Simulation summary

Compound  Symmetry  Case  Method  Result  experiment
cobalt  Fm-3m, No. 225  -  DFT (PBEsol)  total magnetic moment per atom 1.6 μ_B/atom  saturation moment per atom 1.7 μB (fcc, approximate value)
zinc-blende AlP  F-43m  at 3 GPa  WC  V/N 20 Å³/atom  -
PbSiCSn  P3m1, No. 156  -  rev-vdW-DF2  density 7.416 g/cm^3; mean distance to the closest neighbouring atom 2.347 angstrom; unit cell dimension a 3.254 angstrom; lattice constant c 26.82 angstrom; average distance from the Pb site to the atoms in its nearest-neighbour shell 3.320 angstrom  -
chromium diboride  P6_3/mmc, No. 194  -  DFT (PBEsol)  C33 699.5 GPa; C44 250.1 GPa; ν (Hill average) 0.175; polycrystalline longitudinal sound velocity 10.91 km/s; transverse sound velocity v_t of the polycrystalline aggregate 6.847 km/s; Θ_D (elastic) 1138 K  CrB2 (P6/mmm): Poisson's ratio 0.207 (300 K, Hill average of measured elastic constants), Debye temperature 545 K (calorimetric, low-temperature specific heat)
In6GaAlN8  Pm, No. 6  at p = 9 GPa  DFT (PBE)  largest Ga–ligand distance in the first coordination shell 2.085 angstrom; ΔV/V -5.812 %  -
GaB4N5  R3m, No. 160  -  r2SCAN meta-GGA  calculated direct band gap 3.402 eV  -
AuCu4Al5  C2/m, No. 12  -  PET-OMat-S (machine-learned potential)  modulus of rigidity (Hill average) 54.86 GPa; VRH-averaged elastic modulus E 141.1 GPa  -
Zr4ZnGeC2  P-6m2  -  r²SCAN+rVV10  calculated electronic band gap 0.0 eV  -
PbSnSeTe  R3m, No. 160  -3.6% isotropic strain within the (0001) plane  DFT (PBEsol)  lowest ω_opt(Γ) (< 0 if imaginary) 40.74 cm-1  -
Ba2SnTiO6  Fm-3m  -1% biaxial strain in the (001) plane  PET-OMat-S+D3(BJ) (machine-learned potential)  lowest ω_opt(Γ) (< 0 if imaginary) 123.1 cm-1  -
CaTiO2Se  Amm2, No. 38  -  DFT (PBE)  heat of formation -2.3 eV per atom  -
Hf3NbO8  Amm2, No. 38  +1.5% isotropic strain within the (001) plane  CHGNet 0.3.0 (machine-learned potential)  E_strain 6.599 meV atom⁻¹; average in-plane stress (tensile positive) 6.257 GPa  -